PBEsol predicts that InB2AlP4 [Amm2] (uniaxial ε_[001] = +2%, ε⊥ = 0) has a mean distance to the nearest neighbour of 2.146 Å, a shortest distance from B to its first shell of neighbours of 2.034 Å and a longest distance from B to its first shell of neighbours of 2.099 Å.
PBEsol gives Al3P2As [Imm2] a density of 2.841 g/cm³, a mean distance to the nearest neighbour of 2.381 Å, a lattice constant a of 3.916 Å, a lattice constant b of 11.74 Å, a lattice constant c of 5.535 Å and a mean distance from the Al site to its 4 nearest neighbours of 2.398 Å.
PBEsol predicts that ordered W0.4Mo0.6N [P-6m2] (biaxially strained by +0.8% in the (0001) plane) has a strain normal to the (0001) plane of -0.538 %.
PET-OMAD-S+D3(BJ) (machine-learned potential) gives Rb2NaBiCl6 [P4/mmm] a volume of 30.8 Å³ per atom.
LDA predicts that epsilon-FeSi [P213] (external pressure of 4 GPa) has a volume of 10.3 Å³ per atom.
PBE gives ReO3-type ScF3 a shear modulus (Hill average) of 41.06 GPa, a Young's modulus (Hill average) of 106.9 GPa, an elastic constant C11 of 232.9 GPa, an elastic constant C12 of 18.15 GPa and an elastic constant C44 of 18.71 GPa.
PET-OMat-S (machine-learned potential) gives ordered Sn0.75Ge0.25O2 [C2/m] a volume of 11.9 Å³ per atom.
PBEsol predicts that TaTiW2 [Pmmm] has a lowest optical phonon at the zone centre (negative if imaginary) of 128.0 cm⁻¹.
PET-OMAD-S+D3(BJ) (machine-learned potential) gives ZnZrCSe [P3m1] a formation energy of 0.17 eV per atom.
r2SCAN predicts that B2 RuAl (biaxially strained by +2.4% in the (001) plane) (remark: without LO-TO splitting) has a highest zone-center phonon frequency of 310 cm⁻¹.
r2SCAN gives HfWTi2O8 [Imm2] a theoretical band gap of 0.00 eV.
PBEsol gives VWO5 [Pmn21] (biaxially strained by +2.4% in the (001) plane) a density of states within about 0.4 eV of the Fermi level of 0.220 states/eV per atom, a spin polarisation near the Fermi level of 64.52 %, a largest spin moment on one atom of 0.719 μB, an energy relative to the unstrained cell of 11.34 meV/atom and a mean in-plane stress, positive in tension of 5.942 GPa.
HSE03 predicts that Ag2LiScF6 [Fm-3m] (external pressure of 6 GPa) has a theoretical smallest direct gap of 4.483 eV.
PBEsol predicts that Al4P2BiSb [Pmm2] (uniaxial strain ∥ [010]: +2.4%) (remark: doubtful: the gap is so narrow that the bands may be crossed or inverted) has a theoretical smallest direct gap of 0.105 eV.
revPBE gives NaO3F [P213] a hole mass (harmonic mean over directions) of 5.535 m_e.
Experimentally, GeTe (R3m) has a formation enthalpy of -7.8 kcal/mol, or -0.169 eV/atom (298 K). LDA predicts that GeTe [Pnma] (remark: doubtful: it includes the strain energy of another functional's geometry) has a formation energy of -0.05 eV per atom.
In the lab, InSb (Immm) shows a = 3.18 Å (synchrotron X-ray diffraction, on the paper's own axes). In the lab, unstrained InSb (F-43m) shows a density of 5.78 g/cm³ (300 K). PBEsol gives InSb [Immm] (-0.5% biaxial strain in the (100) plane) a lattice constant a of 3.178 Å, a lattice constant b of 5.537 Å, a lattice constant c of 5.960 Å, a density of 7.492 g/cm³, a mean distance to the nearest neighbour of 2.980 Å and a shortest distance from Sb to its first shell of neighbours of 2.980 Å.
PBEsol gives Sn3Se2Te [I4/mmm] a formation energy of -0.37 eV per atom.
As measured, unstrained V3Si (A15, Pm-3n) has a density of 5.67 g/cm³ (fast-neutron irradiated, hydrostatic weighing). PBEsol gives A15 V3Si [Pm-3n] (+1.5% biaxial strain in the (001) plane) a density of 5.886 g/cm³, a mean distance to the nearest neighbour of 2.371 Å, a shortest distance from V to its first shell of neighbours of 2.290 Å, a longest distance from V to its first shell of neighbours of 2.889 Å and a strain normal to the (001) plane of -1.537 %.
PBE gives ScPb3B3 [R3m] a density of states within about 0.2 eV of the Fermi level of 0.620 states/eV per atom.
PBEsol gives EuAu2Sn [Fm-3m] (-1.2% biaxial strain in the (110) plane) a density of 12.83 g/cm³, a mean distance to the nearest neighbour of 2.999 Å, a shortest distance from Eu to its first shell of neighbours of 3.024 Å, a longest distance from Eu to its first shell of neighbours of 3.046 Å and a strain normal to the (110) plane of 1.470 %.
rev-vdW-DF2 predicts that WVP2Cl2 [P-6m2] (in the WMoP2Cl2 lattice) has a density of states within about 0.2 eV of the Fermi level of 0.850 states/eV per atom.
PBEsol gives a two-dimensional crystal of CdSeMoO6 (biaxial in-plane strain ε = +0.5%) a theoretical band gap of 3.33 eV.
PBE predicts that ordered MnSe0.5Te0.5 [P3m1] (remark: not the ground state) has a net magnetic moment of 2.48 μB per atom.
PBE predicts that Pb2NbZrO6 [P4/mmm] has a density of states within about 0.2 eV of the Fermi level of 0.375 states/eV per atom.
PBE+D3(BJ) gives beta-Sn [I41/amd] a density of states within about 0.2 eV of the Fermi level of 0.482 states/eV per atom and a mean Fermi velocity of 12.71 10⁵ m/s.
PBE gives Rb2Sn2Cl3I3 [Pmmm] a volume of 42.2 Å³ per atom.
PET-OMat-S (machine-learned potential) gives B2NP [R3m] a bulk modulus of 216 GPa.
SevenNet-0 (machine-learned potential) predicts that PbTiO2Te [P4/mmm] has a lowest optical phonon at the zone centre (negative if imaginary) of -498.9 cm⁻¹.
PBE gives WMoO6 [Amm2] (+1.12% shear strain between [010] and [001]) an energy relative to the unstrained cell of 0.206 meV/atom and a shear stress of 0.398 GPa.
LDA gives GeMoCSn [Pmm2] (remark: doubtful: it includes the strain energy of another functional's geometry) a formation energy of 0.68 eV per atom.
PBE predicts that ordered Cd0.5Zn0.5O [R-3m] has a formation energy of -1.12 eV per atom.